compound; symmetry; system; functional; remark; result; experiment
Pb3Ge7; Cm; -; DFT (PBE); -; "ρ 6.466 g/cm^3; nearest-neighbor distance averaged over all atoms 2.595 angstrom; unit-cell edge length a 14.37 angstrom; unit-cell parameter b 4.245 angstrom; c-axis lattice parameter 10.82 angstrom; conventional-cell β 118.4 degrees"; -
K4InTaCl12; R-3m; -; PET-MAD-S 1.6 (machine-learned potential); -; E_form -1.88 eV atom⁻¹; -
Sn2ZrPb3O9; Pmm2; -; vdW-DF; doubtful: it includes the strain energy of another functional's geometry; E_form -1.83 eV atom⁻¹; -
Ni2AsBr; P-6m2; P = 10 GPa; MACE-MPA-0 (machine-learned potential); doubtful: it relaxed to a cell whose proportions differ from the given one's by over 8%; mean atomic volume 15.2 Å^3/atom; -
3R-MoS2; R3m; +0.75% biaxial strain in the (0001) plane; PBE+D3(BJ); -; "elastic strain energy 1.517 meV atom⁻¹; direction-averaged in-plane stress σip (positive for tension) 2.069 GPa"; -
AgSe; Fm-3m; -; PET-OMAD-S (machine-learned potential); -; E_form -0.02 eV atom⁻¹; -
B2 ruthenium monosilicide; -; uniaxially strained by -3% along [110], zero transverse strain; DFT (PBEsol); doubtful; near-Fermi-level density of states (DOS, window half-width ≈ 0.2 eV) 0.118 states/eV per atom; -
Sn6Mn6Sc; P6/mmm; -; RPBE; -; "near-Fermi-level density of states (DOS, window half-width ≈ 0.4 eV) 0.575 states/eV per atom; near-EF spin polarization -16.46 %; largest on-site spin moment 2.372 μB"; ordered moment 2.15 μB (for Mn, roughly, at 2 K, by neutron diffraction)
WSeTe; -; nanosheet, ε_biax = +1.5% in plane; DFT (PBE); -; theoretical minimum direct band gap 1.187 eV; -
YLuZr2O7; Imma; -; r²SCAN0; -; theoretical band-gap energy 5.13 eV; -
ScAlO3; Pm-3m; -; DFT (PBEsol); without LO-TO splitting; ω_max(Γ) 873 cm⁻¹; -
α-germanium nitride; -; +1.5% (11-20) biaxial strain; DFT (PBEsol); -; mean atomic volume 12.7 Å^3/atom; -
GeSi3C3Sn; R3m; -; rev-vdW-DF2; -; E_form -0.01 eV atom⁻¹; -
cubic silver oxide; Pn-3m; uniaxially strained by +1.6% along [110], zero transverse strain; DFT (PBE); -; theoretical band-gap energy 0.00 eV; unstrained Ag2O (Pn-3m): band gap 1.4 eV
ZnMn3N; Pm-3m; -; BLYP; not the ground state; "near-Fermi-level density of states (DOS, window half-width ≈ 0.2 eV) 0.888 states/eV per atom; near-EF spin polarization -16.86 %; largest on-site spin moment 2.990 μB"; ordered moment 1 μB (cubic, for Mn, 4.2 K, Mn II site)
AlGa3SbPAs2; Pm; (001) in-plane biaxial strain of +1.5%, no out-of-plane cell relaxation; PBE0@PBE; doubtful: the step to a band edge, which was taken from another method's bands, may not hold here; theoretical minimum direct band gap 1.784 eV; -
Y2HfTiO7; C2/m; C2/m order with 100% unlike pairs; WC; doubtful; conduction-band effective mass 2.75 m₀; -
ordered In0.5Ga0.5Se; I222; -; DFT (PBE); -; "unit-cell edge length a 6.607 angstrom; unit-cell parameter b 7.977 angstrom; c-axis lattice parameter 8.063 angstrom; ρ 5.353 g/cm^3; nearest-neighbor distance averaged over all atoms 2.701 angstrom"; -
ordered In0.75Ga0.25Te; Pm; -; SCAN; doubtful: it includes the strain energy of another functional's geometry; E_form -0.40 eV atom⁻¹; -
ordered Mg0.2Zn0.8S; R3m; -; DFT (PBEsol); -; "unit-cell edge length a 3.823 angstrom; c-axis lattice parameter 47.08 angstrom; ρ 3.730 g/cm^3; nearest-neighbor distance averaged over all atoms 2.329 angstrom; min. S–1NN distance 2.319 angstrom; maximum first-shell S–neighbour separation r_max 2.452 angstrom"; -
Mn5Pt2Pd3; P2/m; -; DFT (PBEsol); doubtful: it includes the strain energy of another functional's geometry; E_form -0.10 eV atom⁻¹; -
zirconium silicate; C2221; -; DFT (PBE); -; theoretical minimum direct band gap 4.751 eV; -
ZrVSe4; P-6m2; -; vdW-DF2; -; largest on-site spin moment 1.173 μB; -
AlInPAs; Pmm2; sheared by +1.5% between the [100] and [001] axes; PET-MAD-S 1.6 (machine-learned potential); -; "elastic strain energy 0.847 meV atom⁻¹; shear stress component 0.723 GPa"; -